Simulation summary

With harmonic phonons (r2SCAN+U, with PBE+U's Born charges), we obtain for CoMnF6 (R-3) a lowest optical phonon at Γ (negative if imaginary) by r2SCAN+U of 134 cm⁻¹, a highest phonon at Γ without the LO shift by r2SCAN+U of 595 cm⁻¹, a lowest phonon among the waves that double the cell (negative if imaginary) by r2SCAN+U of 76 cm⁻¹, a most imaginary phonon (negative, or 0 if there is none) by r2SCAN+U of 0 cm⁻¹, a top of the phonon spectrum by r2SCAN+U of 697 cm⁻¹ and a mean phonon frequency by r2SCAN+U of 317 cm⁻¹.
With DFT (r2SCAN), we obtain for Rb$_{3}$CuZrS$_{4}$ (C2, No. 5) a density of 3.23 g/cm³, an energy above competing phases of 35 meV/atom and a cohesive energy of 4.04 eV/atom.
With DFT (r2SCAN), we obtain for K$_{2}$Ca$_{3}$Ge$_{8}$ (C2/m, No. 12) a formation energy of -0.4 eV/atom.
With DFT (r2SCAN), we obtain for KHgF$_{3}$ (Pm$\bar{3}$m, No. 221) a volume of 18 Å³/atom. Experimentally, KHgF3 (Cmmm) has a volume of 17.15 Å³/atom (diffraction).
With DFT (r2SCAN), we obtain for Cu$_{2}$SiTe$_{3}$ (C222$_{1}$, No. 20) a theoretical band gap of 0.5 eV.
Calculations on ThSiI (P-3m1) with r2SCAN+rVV10 yield a magnetic moment of 0.0 μB/atom.
Calculations on Ba3Ni2O4(PO4)2 (C2/m) with r2SCAN+U yield a volume of 14 Å³/atom.
Calculations on Li$_{2}$FeO$_{3}$ (R$\bar{3}$c, No. 167) with DFT (r2SCAN) yield a density of 4.12 g/cm³, an energy above competing phases of 109 meV/atom, a cohesive energy of 4.52 eV/atom and a states at Fermi level of 0.11 per eV per atom.